Computed values

- gamma-Y2Si2O7 [P21/c]: HSE06@PBE computed band-gap energy 6.8 eV
- Co₄GeTi [P6̄m2, no. 187], 10 GPa: DFT (LDA) computed band-gap energy 0.0 eV
- ZnSiN₂ (zinc silicon nitride) [P2₁/c, no. 14], 5 GPa: PBE0@PBE computed band-gap energy 5.6 eV
- Ba2AlVO6 [Pmm2]: DFT-HSE06 computed band-gap energy 1.7 eV
- rutile titanium(IV) oxide: DFT-PBE computed band-gap energy 1.9 eV; vs lab value: band gap = 3.0 eV (rutile, bulk)
- TaHfC₂ [P6₃mc, no. 186]: DFT-PBE computed band-gap energy 0.0 eV
- ScMn₆Sn₃Si₃ [P6̄m2, no. 187]: DFT-PBEsol computed band-gap energy 0.0 eV
- rock-salt nickelous oxide, +1.5% isotropic strain within the (001) plane: rev-vdW-DF2 (remark: not the ground state) computed band-gap energy 0.0 eV; vs lab value: unstrained NiO (rocksalt (cubic), Fm-3m): band gap = 4.3 eV
- CuAlO₂ (copper aluminum dioxide) [P6₃/mmc, no. 194], lattice parameters set to CuGaO₂ values: r2SCANh computed band-gap energy 2.8 eV
- AlGa₅P₆ [Cm, no. 8]: HSE06@PBE computed band-gap energy 2.3 eV
- ZnSnGe₂O₄ [I4mm, no. 107]: DFT (LDA) computed band-gap energy 0.6 eV
- Sc₂MnFeSi₂ [P4̄m2, no. 115]: DFT-PBEsol computed band-gap energy 0.0 eV